With PBEsol, we obtain for tetragonal Br$_{4}$LiRu (I$\bar{4}$) an average electron effective mass of 2.57 mₑ.
With PBEsol, we obtain for trigonal ordered Ti$_{1.5}$Hf$_{0.5}$AlC (P3m1) a bulk modulus of 143 GPa.
With HSE06, we obtain for trigonal CaIr$_{2}$O$_{6}$ (P$\bar{3}$1m) (remark: doubtful) a volume of 12.9 Å3/atom.
With r²SCAN+D3(BJ), we obtain for BaRhO6I (P312) (+6.75% shear strain between [11-20] and [0001]) an energy relative to the unstrained structure of 7.293 meV atom⁻¹ and a shear stress of 2.147 GPa.
With r²SCAN, we obtain for tetragonal silver lanthanum molybdate (I$\bar{4}$) (P = 5 GPa) a ΔV/V$_{0}$ of -5.275 %.
With r²SCAN, we obtain for TiHfGa6 (P4/mmm) a formation energy of -0.34 eV per atom.
Calculations on cubic B$_{3}$InN$_{4}$ (P$\bar{4}$3m) (P = 3 GPa) with PBEsol yield a calculated energy band gap of 3.41 eV.
Calculations on beta-bismuth tetratitanate (+2% equibiaxial strain in (001)) with PET-OMat-S (machine-learned potential) yield an energy relative to the unstrained structure of 7.722 meV atom⁻¹ and a mean biaxial stress (tension positive) of 4.793 GPa.
With HSE06, we obtain for La2ScInN (P4/mmm) a density of electronic states g(E) within roughly 0.4 eV on either side of the Fermi level of 0.621 states/eV per atom and a max. Γ phonon freq. (computed cell) of 418.8 cm⁻¹.
With DSH, we obtain for Rb2InBiI6 (R3) (at 2 GPa) a calculated smallest valence-to-conduction band gap at the same k-point of 1.350 eV.
Calculations on monoclinic As$_{4}$Li$_{6}$LuY (C2/m) with HSE06 yield a calculated smallest valence-to-conduction band gap at the same k-point of 0.653 eV.
With PBEsol, we obtain for tetragonal Al$_{2}$CuYZn (I4mm) a softest optical mode frequency at q = 0 (negative if unstable) of 119.5 cm⁻¹.
With PBEsol, we obtain for AcSBr (P4/nmm) (+2.4% uniaxial strain along [001]) a calculated energy band gap of 3.03 eV.
Calculations on hexagonal Al$_{2}$NiRuTi$_{2}$ (P$\bar{6}$m2) with r²SCAN yield a crystal density of 6.000 g cm⁻³, an average nearest-neighbor distance ⟨d$_{NN}$⟩ of 2.519 Å, an a of 4.338 Å, a unit-cell parameter c of 5.256 Å and an average Ru-site bond length (11 nearest neighbors) of 2.693 Å.
With r²SCAN, we obtain for Ag2Tl (Cm) (on the lattice of Ag2Al) a softest optical mode frequency at q = 0 (negative if unstable) of 64.21 cm⁻¹.
With PBEsol, we obtain for orthorhombic GaOPZn (Pca2$_{1}$) (remark: doubtful) a mean electronic dielectric constant ε$_{∞}$ of 8.449 and a static refractive index n(0) averaged over directions of 2.907.
Calculations on orthorhombic CdLi$_{2}$Se$_{2}$SiTe$_{2}$ (Fmm2) with LDA yield a softest optical mode frequency at q = 0 (negative if unstable) of 41.19 cm⁻¹.
With PET-OMat-S (machine-learned potential), we obtain for cubic NiPRh (F$\bar{4}$3m) a polycrystalline longitudinal sound velocity of 5.968 km/s, a transverse sound velocity v$_{t}$ of the polycrystalline aggregate of 2.762 km/s and an elastic-constant Debye temperature T$_{D}$ of 393.0 K.
Calculations on trigonal AlB$_{2}$N$_{3}$ (P3m1) with LDA yield a calculated energy band gap of 3.02 eV.
Calculations on orthorhombic CNTi$_{3}$W (Amm2) with SOGGA yield a volume of 12.2 Å3/atom.
Calculations on InGa6Sb7 (R3m) with r²SCAN yield a softest optical mode frequency at q = 0 (negative if unstable) of 25.68 cm⁻¹, a directionally averaged lattice thermal conductivity κ$_{L}$ at 300 K of 16.55 W/(m K), a κ$_{L}$ perpendicular to c at 300 K of 18.33 W/(m K), a phonon thermal conductivity along the c-axis at 300 K of 13.00 W/(m K) and an average lattice thermal conductivity of the isotopically pure crystal at 300 K of 16.82 W/(m K).
Calculations on Ba2CdCaSe4 (P2/m) with r²SCAN (remark: without LO-TO splitting) yield an ω$_{max}$(Γ) of 203 cm⁻¹.
With r²SCAN, we obtain for tetragonal AlPtW (P4/nmm) an intrinsic resistivity at 300 K of 15.2 μΩ cm.
Calculations on trigonal In$_{2}$NP (P3m1) (P = 1.5 GPa) with PET-OMAD-S (machine-learned potential) (remark: without LO-TO splitting) yield an ω$_{max}$(Γ) of 532 cm⁻¹.
Calculations on tetragonal CuVZn$_{6}$ (P4/mmm) with PBEsol+DMFT yield a largest paramagnetic-state d-shell local moment at long times of 1.415 μB, a maximum short-time (τ = 0) d-shell moment of 2.424 μB and a quasi-particle mass in units of the bare band mass of 1.949.
Calculations on tetragonal AuBaIn$_{3}$ (I4mm) (-1% equibiaxial strain in (110)) with HSE06 yield a calculated energy band gap of 0.00 eV.
With HSE06, we obtain for cubic AuInIrZr (F$\bar{4}$3m) a density of electronic states g(E) within roughly 0.2 eV on either side of the Fermi level of 0.500 states/eV per atom and an average v$_{F}$ of 5.901 10⁵ m/s.
With r²SCAN+D3(BJ), we obtain for CdI2-type SiS2 (P-3m1) (+0.75% uniaxial strain along [11-20]) (remark: without LO-TO splitting) an ω$_{max}$(Γ) of 575 cm⁻¹. Measurements on unstrained SiS2 (bulk chain structure of edge-sharing tetrahedra, Ibam) find a highest zone-centre phonon of 630 cm⁻¹ (Raman).
Calculations on rhombohedral Ba$_{4}$FIN$_{2}$ (R$\bar{3}$m) with PBEsol yield a bulk modulus of 46 GPa.
With HSE06, we obtain for tetragonal CdGaZn$_{2}$ (P4/mmm) a formation energy of 0.08 eV per atom.
With vdW-DF3-opt2, we obtain for orthorhombic CoTaTi (Ima2) a density of electronic states g(E) within roughly 0.4 eV on either side of the Fermi level of 1.192 states/eV per atom and a mixing enthalpy with respect to I4/mcm Ta$_{2}$Co and I4/mcm Ti$_{2}$Co of 12.22 meV atom⁻¹.
Calculations on monoclinic CsKO$_{3}$Sn$_{2}$ (C2) (constrained to the CsKPb$_{2}$O$_{3}$ lattice) with r²SCAN yield a calculated smallest valence-to-conduction band gap at the same k-point of 1.815 eV.